Computed values

## barium hafnium titanium oxide (Ba₃HfTi₂O₉) (space group P4/mmm, no. 123)
r²SCAN results
effective mass of electrons: 0.71 m0

## GeSi₂O₆ (space group C2, no. 5), -1.2% axial strain in the [001] direction
MACE-MPA-0 (machine-learned potential) results
E_strain: 0.562 meV atom⁻¹
σ (uniaxial, tension positive): -1.097 GPa

## MgZnO2 (space group R-3m), -0.8% biaxial strain in the (0001) plane
LDA results
cell volume per atom: 9.3 Å³ per atom

## CuAu-ordered GaAlAs2 (space group P-4m2), -0.5% biaxial strain in the (001) plane
PET-OMAD-S (machine-learned potential) results
cell volume per atom: 22.7 Å³ per atom

## NbSi₃C₂Ge₂ (space group P3m1, no. 156)
PBE results
ΔEf: 0.15 eV atom⁻¹

## K4ZnSbAs (space group R3m)
PET-OMAD-S (machine-learned potential) results
cell volume per atom: 38.5 Å³ per atom

## PbAsSe, two-dimensional (2D) nanosheet
PBEsol results
computed smallest direct gap: 0.863 eV

## GeBiSbTe4, sheet
PBEsol results
remark: doubtful
EA: 4.93 eV

## Ag-Cu-Al compound Ag₃Cu₄Al₃ (space group P3m1, no. 156), +4.5% biaxial strain parallel to (0001)
WC results
computed electronic band gap: 0.00 eV

## Hf-Ag compound Hf₂Ag (space group I4/mmm, no. 139), at p = 1.5 GPa
PBEsol results
remark: without LO-TO splitting
top zone-centre optical mode: 164 cm^-1

## Al3B5C (space group Amm2), -1.5% biaxial strain in the (001) plane
LDA results
D(E) averaged from about 0.2 eV below to about 0.2 eV above EF: 0.167 states/eV per atom

## vanadium tungsten carbide (VWC₂) (space group P-6m2, no. 187)
PET-MAD-S 1.6 (machine-learned potential) results
K0: 255 GPa

## Ti₃AlC₂ MAX phase
revPBE results
D(E) averaged from about 0.4 eV below to about 0.4 eV above EF: 0.325 states/eV per atom

## CaCu5-type SrCu₅, +3% biaxial strain parallel to (0001)
AM05 results
cell volume per atom: 15.9 Å³ per atom
observed: unstrained SrCu5 (P6/mmm): volume = 16.21 Å³/atom (diffraction)

## NbWS₂Te₂ (space group P3m1, no. 156), -0.5% axial strain in the [1-100] direction
LDA results
D(E) averaged from about 0.2 eV below to about 0.2 eV above EF: 0.655 states/eV per atom

## Ga₃PAs₂ (space group P3m1, no. 156), P3m1 site ordering, fraction of unlike pairs = 33%
PBE results
cell volume per atom: 22.7 Å³ per atom